Simulation summary

Ne (Fm-3m) by HSE06+D3 -> calculated smallest direct gap 14.71 eV, Poisson's ratio (Hill average) 0.297 [experiment: Ne (Fm-3m): band gap = 21.58 eV (at an unstated temperature, by optical transmission, on a film)]
Bi2Fr9Sb (No. 71), -2.25% biaxial strain in the (010) plane, other dimensions held by HSE06 hybrid DFT -> calculated smallest direct gap 0.604 eV, energy relative to the unstrained cell 3.606 meV/atom, mean in-plane stress, positive in tension -0.502 GPa
BaNa4As2 (No. 166), +1% biaxial strain in the (10-10) plane by PBEsol+D3 -> calculated smallest direct gap 0.459 eV
VNb3O8F4 (No. 25), on the lattice of TaNb3O8F4 by GW (G0W0 from r2SCAN) -> calculated smallest direct gap 3.056 eV